First-principles data

## YbIn3 (space group Pm-3m)
BLYP results
energy of formation: -0.28 eV per atom

## Mn2ZnAs2 (space group P-3m1)
PBE results
energy of formation: 0.03 eV per atom

## Cs2AgBiBr6 double perovskite
r2SCAN results
lattice constant a: 11.347 Å
expt.: a = 11.271 Å (double perovskite)

## Al1 Ca1 N3 Si1 (space group Cc, monoclinic)
PBE+D3 results
energy of formation: -1.42 eV per atom

## LiZnP (space group F-43m)
r2SCANh results
calculated least direct gap: 2.71 eV

## PbF2 (space group Fm-3m)
rev-vdW-DF2 results
elastic constant C33: 106 GPa
elastic constant C44: 20.9 GPa
elastic constant C66: 20.9 GPa
expt.: C44 20.8 GPa (at room temperature, on a single crystal)

## half-Heusler MnNiSb
revPBE+D3 results
remark: D3 may have made this false
calculated band gap: 0.00 eV
expt.: band gap 0 eV (C1_b half-Heusler, metallic, no gap)

## D022 NbAl3 (space group I4/mmm)
r2SCANh results
lattice constant a: 3.826 Å
lattice constant c: 8.567 Å
expt.: a = 3.845, c = 8.601 Å (D0_22)

## cubic Rb2S
PBE0 results
energy of formation: -1.11 eV per atom
expt.: formation enthalpy -83.2 kcal/mol, or -1.2 eV/atom (298 K)

## beta-Na2S2
LDA results
energy of formation: -0.88 eV per atom
expt.: formation enthalpy -398 kJ/mol (powder, 298.15 K, experimental value quoted from the National Bureau of Standards tables)

## Zr2SnC MAX phase (space group P63/mmc, hexagonal)
LAK results
lattice constant a: 3.416 Å
lattice constant c: 14.773 Å
expt.: a = 3.358 Å (powder)

## livingstonite HgSb4S8, r2SCAN+rVV10 optimized structure
G0W0 from r2SCAN, plus r2SCAN's shift by spin-orbit coupling results
calculated band gap: 1.74 eV
expt.: band gap 1.6 eV (295 K, p-type)

## tetragonal Ni3P
revTPSS results
net moment: 0.00 μB per atom

## rock-salt CeS
revTPSS results
isotropic shear modulus: 54.4 GPa
isotropic Young's modulus: 137 GPa
isotropic Poisson's ratio: 0.256
elastic constant C11: 260 GPa
elastic constant C12: 9.7 GPa
elastic constant C13: 9.7 GPa

## Lu5 Si3 (space group P63/mcm, hexagonal)
r2SCAN results
cohesive energy: 5.20 eV per atom

## α-Cs3Sb2Cl9 (space group P321, trigonal)
HSE06 results
volume: 35.4 Å³ per atom
expt.: volume 33.68 Å³/atom (diffraction)